Computed values

GaAl3As4 (P-3m1); HSE06 hybrid DFT; ΔEf: -0.24 eV per atom
Na3BiSe4 (I-42m); WC (remark: doubtful: it includes the strain energy of another functional's geometry); ΔEf: -0.54 eV per atom
MgAgCl3 (P-31m); PET-MAD-S 1.6 (machine-learned potential); ΔEf: -1.53 eV per atom
Cr8Al3B (P422); DFT-LDA; ΔEf: 0.20 eV per atom
PbZnBr2I2 (C2/m); HSE06+D3(BJ); ΔEf: -1.02 eV per atom
Ti4GaN2S (P-6m2); HSE06 hybrid DFT; ΔEf: -1.48 eV per atom
AgCu2SbSe4 (I-42m); DFT (PBEsol); ΔEf: -0.12 eV per atom
CaNi3 (R-3m); OFR2; ΔEf: -0.06 eV per atom
Ca3AgSn2 (P4/mmm); HSE06 hybrid DFT; ΔEf: -0.52 eV per atom
ordered Mg0.2Cd0.4Hg0.4Se (I-4m2); r²SCAN+SOC; ΔEf: -0.71 eV per atom
Na6AgAuO2 (P-6m2); DFT (PBEsol); ΔEf: -0.56 eV per atom
Mn3Fe5 (R32); SevenNet-l3i5 (machine-learned potential) (remark: doubtful: it relaxed to a cell whose proportions differ from the given one's by over 8%); ΔEf: 0.04 eV per atom
Mg3Ga (Pm-3m); r2SCAN meta-GGA; ΔEf: -0.08 eV per atom
KBrF2 (P63/mmc); BEEF-vdW; ΔEf: -1.93 eV per atom
MgAg2SnSe4 (P-42m); DFT (PBEsol); ΔEf: -0.44 eV per atom
Ba2GeTe4 (P21/m); PET-OMat-S (machine-learned potential); ΔEf: -1.04 eV per atom
MoAl5 (R-3c); DFT-LDA; ΔEf: -0.24 eV per atom
Bi3SbSSeTe4 (Cm); SevenNet-0+D3(BJ) (machine-learned potential); ΔEf: -0.26 eV per atom
ZnCdHgAsI3 (Pm); PET-OMAD-S (machine-learned potential); ΔEf: -0.43 eV per atom
TaNb4N5 (P-6m2); mBEEF; ΔEf: -1.20 eV per atom
ordered Mg0.5Cd1.5InBi (Fmmm); SevenNet-0 (machine-learned potential) (remark: doubtful: it relaxed to a cell whose proportions differ from the given one's by over 8%); ΔEf: 0.00 eV per atom
TaPtCu (P-6m2); HSE06 hybrid DFT; ΔEf: -0.45 eV per atom
HfGa2 (P6/mmm); RPA@r²SCAN; ΔEf: -0.32 eV per atom
PNS (P32); r2SCAN meta-GGA; ΔEf: -0.13 eV per atom
ordered K0.5Rb1.5TlI3 (C2); r²SCAN+SOC (remark: doubtful: it includes the strain energy of another functional's geometry); ΔEf: -1.48 eV per atom
LaPtZn (P-6m2); optB88-vdW; ΔEf: -0.90 eV per atom
HgInPSe (R3m); r2SCAN meta-GGA; ΔEf: -0.33 eV per atom
W2B (I4/mcm); TM; ΔEf: -0.32 eV per atom [measured: formation enthalpy = -87 kJ/mol, or -0.301 eV/atom (single crystal)]
Cu3Ir (I4/mmm); DFT (PBEsol); ΔEf: 0.16 eV per atom
ordered Cs0.5K0.5CdAs0.5P0.5 (C2/m); r2SCAN meta-GGA; ΔEf: -0.50 eV per atom
PtCu2Al4 (Cmmm); PET-OMat-S (machine-learned potential); ΔEf: -0.46 eV per atom
V3Si (P4/mmm); DFT-LDA; ΔEf: -0.33 eV per atom [measured: V3Si (Pm-3n): formation enthalpy = -185.6 kJ/mol, or -0.4809 eV/atom (powder, calorimetry)]